When HfSb2 (Pnnm) is measured, the volume is 24.00 Å³/atom (diffraction). With PET-MAD-S 1.6 (machine-learned potential), we obtain for hafnium diantimonide [P4/nmm] an average volume per atom of 24.2 A^3/atom.
With PET-OMAD-S (machine-learned potential), we obtain for stannite copper cadmium germanium sulfide a compression modulus of 77 GPa.
Calculations on Sr2SbBr [R-3m] with mBEEF yield a hole eff. mass (directional harmonic avg.) of 0.642 mₑ.
Calculations on a freestanding sheet of nickel dioxide (bilayer, parallel stacking, O over Ni) with r2SCAN+D3(BJ) yield a computed direct gap Eg,dir of 1.819 eV.
Calculations on Fe2Pt2NiAuCu2 [P-4m2] (2 + 2 superlattice) with PBEsol+SOC yield a net magnetization of 0.94 μ_B/atom.
Calculations on Co2TiAsP [P3m1] (3/3 superlattice) with r2SCAN meta-GGA yield a heat of formation of -0.62 eV/atom.
Calculations on TaZrC2 [R-3m] (1/1 superlattice) with r2SCAN+rVV10 yield a computed E_gap of 0.00 eV.
Calculations on Pb2Cs2AsP [R3m] (1/1 superlattice) with HSE06 hybrid DFT yield a heat of formation of -0.34 eV/atom.